CaC2O5 (space group Cc) by DFT-r2SCAN → cell volume per atom 11 Å³/atom
Ba1 Fe1 N1 O1 (space group #63) by r²SCAN+rVV10 → cell volume per atom 15 Å³/atom
B4 La2 Rh3 Ru2 (space group #69) by DFT-r2SCAN → cell volume per atom 14 Å³/atom
Ge1 Se6 Ta3 (space group #193) by DFT-r2SCAN → cell volume per atom 22 Å³/atom
Nb1 S4 Tl3 (space group #217) by r²SCAN+rVV10 → cell volume per atom 28 Å³/atom
Br2 Eu8 O9 (space group #164) by DFT-PBE → cell volume per atom 19 Å³/atom
RbY2H7 (space group P-3m1) by DFT-PBE → cell volume per atom 12 Å³/atom
LiSi (lithium monosilicide) (space group #88) by r²SCAN+rVV10 → cell volume per atom 15 Å³/atom; vs experimental value: volume = 15.70 Å³/atom (293 K, diffraction)
Na2GeSi (space group C2/c), no spin by DFT-r2SCAN → cell volume per atom 24 Å³/atom
Ag1 As2 Au1 Ba2 (space group #164) by DFT-HSE06 → cell volume per atom 28 Å³/atom
Co2 O10 Sr7 (space group #71) by DFT-r2SCAN → cell volume per atom 15 Å³/atom
B2 Be1 Mn2 (space group #71) by DFT-r2SCAN → cell volume per atom 8 Å³/atom